Simulation summary

compound; space group; theory; result; experiment
β-MgCl2; P-3m1, No. 164; r2SCAN+rVV10 shifted to the HSE06 gap; "refractive index perpendicular to the c axis at 589 nm 1.74; refractive index for 589 nm light polarised parallel to the c-axis 1.71"; "MgCl2 (R-3m): refractive index = 1.675 (at 589.3 nm, in the basal plane); MgCl2 (chloromagnesite, R-3m): refractive index = 1.59 (at 589 nm, along c)"
CmPoCl; Pnma, No. 62; r2SCAN+rVV10; "hull distance 16 meV/atom; E_coh 4.48 eV atom⁻¹; crystal density 9.88 g cm⁻³; total magnetization 0.00 μB per formula unit; formation enthalpy with spin-orbit coupling -1.758 eV atom⁻¹"; -
V6Fe5Ru; Immm, No. 71; r²SCAN; "saturation magnetization 0.37 T; P(EF) 39 %"; -
TaAgAu; P4/nmm, No. 129; r²SCAN; "400–700 nm absorption cross section per volume of a sphere in water in the small-particle limit 16 μm²/μm³; 700–1350 nm absorption cross section per volume of a sphere in water in the small-particle limit 4.0 μm²/μm³"; -